compound	space group	case	measured	method	remark	result
hexagonal CdTe	-	-	CdTe (F-43m): Poisson's ratio 0.4; CdTe (zinc blende, F-43m): Debye temperature 163 K (from elastic constants); CdTe (zincblende, F-43m): longitudinal speed of sound 3.35 km/s, transverse speed of sound 1.7 km/s (300 K)	PBE	-	c33 62.27 GPa; c44 10.89 GPa; Poisson's ratio (Voigt–Reuss–Hill average) 0.335; longitudinal sound speed in the polycrystalline material 3.081 km s⁻¹; shear sound speed (polycrystalline) 1.534 km s⁻¹; elastic-constant Debye temperature T_D 154.8 K
ordered Sn₀.₂Si₀.₃Ge₀.₅	#5	-	-	PBEsol	doubtful	average electron effective mass 0.12 m0
BNO₄	#82	-	-	SevenNet-l3i5+D3(BJ) (machine-learned potential)	-	volume 8 Å³/atom
alpha-Zn₃P₂	#137	(100) biaxial strain, ε_∥ = +3%, ε_⊥ = 0	-	PET-OMat-S (machine-learned potential)	-	E_strained − E_unstrained 14.47 meV per atom; mean in-plane stress (negative in compression) 3.875 GPa
AlGaNAs	#6	-	-	r2SCAN+D3(BJ)	doubtful: it includes the strain energy of another functional's geometry	formation energy -0.5 eV atom⁻¹
Ag3AsSe3	R3c	at 1.5 GPa	Ag3AsSe3 (R3c) at ambient pressure: volume 23.06 Å³/atom (diffraction)	PET-MAD-S 1.6 (machine-learned potential)	-	volume 23 Å³/atom
Mo₃Ti	#223	-	-	PBEsol	-	volume 16 Å³/atom
GeSb₂Te₄	#166	ε_biax = +2.4% in the (0001) plane	-	PBE	-	D(E) averaged from about 0.2 eV below to about 0.2 eV above E_F 0.426 states/eV per atom
L12 TaRh₃	-	-	-	PET-MAD-S 1.6 (machine-learned potential)	without LO-TO splitting	highest phonon wavenumber at q = 0 (without LO–TO splitting) 217 cm-1
Ti2CN	Pmm2	+1.2% biaxial strain in the (100) plane	-	WC	-	D(E) averaged from about 0.2 eV below to about 0.2 eV above E_F 0.766 states/eV per atom; mean Fermi velocity ⟨v_F⟩ 2.183 10⁵ m/s
hexagonal CsMgCl₃	-	(0001) biaxial strain, ε_∥ = -3.6%, ε_⊥ = 0	-	PBE	without LO-TO splitting	highest phonon wavenumber at q = 0 (without LO–TO splitting) 369 cm-1
LaYSc₂O₆	#123	-	-	PBE	-	formation energy -3.2 eV atom⁻¹
GeSSe	#156	-	-	r2SCAN+rVV10	-	average electron effective mass 0.31 m0
In2Ga2P3Sb	Amm2	-	-	PET-OMAD-S (machine-learned potential)	-	formation energy -0.2 eV atom⁻¹
ordered Zr₀.₅Ti₀.₅O₂	#65	(001) biaxial strain, ε_∥ = +3.6%, ε_⊥ = 0	-	LDA	-	mean NN distance 2.020 Å; d_min(Ti–first shell) 1.999 Å; maximum first-shell Ti–neighbour separation r_max 2.020 Å
SrMoN2	P4/nmm	at 20 GPa	-	LDA	-	calculated E_gap 0.0 eV